[PET-OMAD-S (machine-learned potential)] Ti2ZrCN2 [I4/mmm, no. 139] (remark: without LO-TO splitting): ω_max(Γ) = 681 cm^-1
[MACE-MPA-0 (machine-learned potential)] ordered Sc0.6Al0.4N [C2/m, no. 12] (remark: without LO-TO splitting): ω_max(Γ) = 639 cm^-1
[PBEsol] PdSeS [P21/c, no. 14] (remark: without LO-TO splitting): ω_max(Γ) = 449 cm^-1
[PBEsol] In2CS [P3m1, no. 156] (remark: without LO-TO splitting): ω_max(Γ) = 535 cm^-1
[PET-MAD-S 1.6 (machine-learned potential)] ordered Hf0.5Ti0.5N [C2/m, no. 12] (remark: without LO-TO splitting): ω_max(Γ) = 603 cm^-1
[EAM (force field)] PtNi2CuAl6 [P3m1, no. 156] (remark: without LO-TO splitting): ω_max(Γ) = 324 cm^-1
[PBE] ordered PtSi0.5Ge0.5 [Pmc21, no. 26] (remark: without LO-TO splitting): ω_max(Γ) = 374 cm^-1
[PBE] CrVO4 [I41md] (remark: without LO-TO splitting): ω_max(Γ) = 697 cm^-1; vs measured: CrVO4 (Cmcm): highest zone-centre phonon = 930 cm⁻¹ (powder, Raman spectroscopy)
[LDA] SnSb2Se2Te2 [R3m, no. 160] (remark: without LO-TO splitting): ω_max(Γ) = 181 cm^-1
[PBE+D3(BJ)] ordered AlSe0.5S0.5 [P63mc, no. 186] (remark: without LO-TO splitting): ω_max(Γ) = 479 cm^-1
[PBEsol] ordered CsO3Br0.5Cl0.5 [Cm, no. 8] (remark: without LO-TO splitting): ω_max(Γ) = 914 cm^-1
[PBE] TiMoAl6 [C2/m, no. 12] (remark: without LO-TO splitting): ω_max(Γ) = 362 cm^-1